First-principles data

| compound | space group | case | method | theoretical band-gap energy [eV] | expt. |
|---|---|---|---|---|---|
| wurtzite CdSe | P63mc | +2% uniaxial strain along [1-100] | HSE06 | 1.51 | unstrained CdSe (P63mc): band gap = 1.73 eV (bulk) |
| In2ZnS2Se2 | P1, no. 1 | under an applied pressure of 4 GPa | optB88-vdW+U | 1.30 | - |
| V-Zn compound V3Zn | P4/mmm, no. 123 | in the V3Al lattice | HSE06 | 0.00 | - |
| wurtzite ZnO | P63mc | +4.5% shear strain between [0001] and [1-100] | HSEsol | 2.34 | unstrained ZnO (P63mc): band gap = 3.2 eV (300 K) |
| scandium gallium aluminum nitride ScGa2AlN4 | Pmm2, no. 25 | [100] axis strained by +3%, remaining dimensions unchanged | N12 | 2.56 | - |
| B2 PdCu | Pm-3m | - | LDA | 0.00 | band gap = 0 eV (metallic, no gap) |
| MgCd2SeTe2 | Cm, no. 8 | - | GLLB-SC | 2.06 | - |
| CaSnAs2O8 | C2/m | - | HSE06 | 4.35 | - |
| magnesium lead sulfide Mg2Pb3S5 | R-3m, no. 166 | [1-100] axis strained by +2%, remaining dimensions unchanged | r2SCAN | 0.64 | - |
| strontium gallium germanide SrGa2Ge2 | P-3m1, no. 164 | - | HSE06 | 0.00 | - |
| gallane (GaH3) | Immm, no. 71 | - | HSE06+D3(BJ) | 0.00 | - |
| In4Se5S | Cm | -2.4% uniaxial strain along [010] | r2SCANh | 1.43 | - |
| TiHfGe2O8 | I-4, no. 82 | - | HSE06 | 4.32 | - |
| SnSi5C6 | P31m, no. 157 | - | HISS | 3.77 | - |
| lanthanum rhodium platinum boride LaRh2PtB | P4/mmm, no. 123 | - | HISS | 0.00 | - |
| half-Heusler RuZrTe | - | - | DSH | 1.53 | - |